Simulation summary

According to PBE+D3(BJ), SSeW (space group Cm, No. 8) (-1.6% (100) biaxial strain) has a volume of 18 A^3/atom.
According to PBEsol+D3(BJ), PSbZn3 (space group Pmm2, No. 25) has a density of states within about 0.2 eV of the Fermi energy of 0.177 states/eV per atom.
According to DFT (PBEsol), NaLaScNbO6 (space group C2/m) (+3% uniaxial strain along [100], other dimensions held) (remark: doubtful) has a m_e* of 0.84 m_e.
At the DFT (PBEsol) level, Al3CoNi2 (space group C2/m, No. 12) shows a calculated density of 6.142 g/cm3 and an average nearest-neighbor distance of 2.452 Å.
According to hybrid DFT (HSE06), ordered Sn0.25Si0.75 (space group P-4m2, No. 115) has a calculated minimum direct band gap of 1.030 eV.
At the PBE+D3(BJ) level, NbS3SeSn (space group P3m1, No. 156) shows a formation energy from the elements of -0.7 eV/atom.
At the DFT (PBE) level, Li2NbO6Ta (space group R3, No. 146) (-2% (0001) biaxial strain) shows an a-axis length of 5.085 Å, a lattice constant c of 14.13 Å, a calculated density of 6.042 g/cm3, an average nearest-neighbor distance of 1.924 Å, a minimum first-shell coordination distance d_min of Ta of 1.906 Å and a maximum first-shell Ta–neighbour separation r_max of 2.110 Å.
At the DFT (LDA) level, ordered Zn0.5Cd0.5Te (space group P-4m2, No. 115) (+1.2% (001) biaxial strain) shows a volume of 30 A^3/atom.
According to DFT (PBEsol), willemite-II Si3N4 (space group I-43d) has a m_e* of 0.60 m_e. Experiment gives Si3N4 (amorphous) an electron mass of 0.5 m_e (film, approximate value).
At the DFT (LDA) level, Al2NP (space group R3m, No. 160) shows a formation energy from the elements of -0.9 eV/atom.
According to WC, hexagonal close-packed Mn (under an applied pressure of 6 GPa) (remark: doubtful: it includes the strain energy of another functional's geometry) has a H − H_bcc of -116.1 meV atom⁻¹.
At the DFT (r2SCAN) level, ordered Si0.5Ge0.5 (space group P-6m2, No. 187) (+1.6% (0001) biaxial strain) shows a volume of 22 A^3/atom.
At the AM05 level, CuK2NbO4 (space group P-6m2, No. 187) shows a density of states within about 0.2 eV of the Fermi energy of 0.188 states/eV per atom.
According to PET-OMAD-S (machine-learned potential), C4Hf2SiW (space group P3m1, No. 156) has a volume of 14 A^3/atom.
At the GFN1-xTB (tight binding) level, GeN4Si2 (space group P21/m, No. 11) (+2.4% (100) biaxial strain) shows a harmonic average of the effective mass of holes over crystal directions of 2.247 m_e, an energy difference ΔE with respect to the unstrained lattice of 12.88 meV atom⁻¹ and a mean in-plane stress (negative in compression) of 7.118 GPa.
At the rev-vdW-DF2 level, Ge5Se7Sn3Te (space group Pm, No. 6) shows a volume of 26 A^3/atom.
At the MACE-MPA-0 (machine-learned potential) level, AlGaO3 (space group R3c, No. 161) (remark: without LO-TO splitting) shows a highest Γ-point phonon frequency of 687 cm-1.
At the PET-OMAD-S (machine-learned potential) level, Si5Sn2 (space group R3m, No. 160) shows a formation energy from the elements of 0.1 eV/atom.
At the EAM (force field) level, CoNi2Pt (space group P4mm, No. 99) shows a lowest optical-branch frequency at the BZ center (negative for an imaginary mode) of 104.2 cm-1.
According to MACE-MPA-0 (machine-learned potential), Al3Hf3V2 (space group P63/mcm, No. 193) has a Hill shear modulus of 41.75 GPa, a Hill-averaged Young's modulus of 112.9 GPa, an elastic constant C11 of 200.7 GPa, an elastic constant C12 of 141.3 GPa, an elastic constant C13 of 71.66 GPa and an elastic constant C33 of 190.2 GPa.
At the rev-vdW-DF2 level, BN (space group P-6m2, No. 187) (-2.4% biaxial (0001) strain at constant perpendicular cell length) shows a calculated energy gap of 4.4 eV. In experiments on unstrained BN (P-6m2), the optical gap is 6.04 eV (deep-UV cryogenic micro-photoluminescence of the exciton).
According to DFT (PBE), Cd2MgO4Zn (space group P3m1, No. 156) (+2.4% biaxial (10-10) strain at constant perpendicular cell length) has an energy difference ΔE with respect to the unstrained lattice of 11.74 meV atom⁻¹ and a mean in-plane stress (negative in compression) of 5.065 GPa.
According to DFT (PBEsol), ordered Hf0.5Ti0.5Si (space group Cmmm, No. 65) (under an applied pressure of 10 GPa) has a calculated energy gap of 0.0 eV.
At the DFT (PBE) level, L12 Fe3Pt (+2.4% (001) biaxial strain) shows a magnetic moment per atom of 2.1 μB per atom. Experimentally, unstrained Fe3Pt (Cu3Au (L1_2) type, ordered, Pm-3m) has a saturation moment per atom of 2.2 μB (extrapolated to 0 K, magnetization).
According to optB88-vdW, AuCdSn2 (space group P-6m2) has a calculated energy gap of 0.0 eV.
At the PBE+D4 level, ordered Ga0.75Al0.25N (space group P3m1, No. 156) (+1% (0001) biaxial strain) shows a calculated minimum direct band gap of 2.267 eV. Experimentally, Ga0.75Al0.25N (alloy, P63mc) has a band gap of 3.95 eV (film, 106 nm, 300 K, spectroscopic ellipsometry).
According to DFT (LDA), GaBP2 (space group P3m1) (+1% biaxial strain in the (0001) plane) has an energy difference ΔE with respect to the unstrained lattice of 2.480 meV atom⁻¹ and a mean in-plane stress (negative in compression) of 2.609 GPa.
According to r2SCAN+rVV10, ordered GeTe0.5Se0.5 (space group P4/mmm, No. 123) has a volume of 24 A^3/atom.
According to DFT (r2SCAN), C5Hf5O2 (space group C2/m, No. 12) (remark: doubtful: it includes the strain energy of another functional's geometry) has a formation energy from the elements of -1.5 eV/atom.
At the DFT (PBE) level, PbAl2HfO6 (space group I-42m) shows a m_e* of 1.01 m_e.
According to MACE-MPA-0 (machine-learned potential), C2Mn5ScSn2 (space group I4/mmm, No. 139) (-1.5% (110) biaxial strain) has a volume of 13 A^3/atom.
At the MACE-MPA-0 (machine-learned potential) level, AgNi5Sn2 (space group Pm) shows a compression modulus of 143 GPa.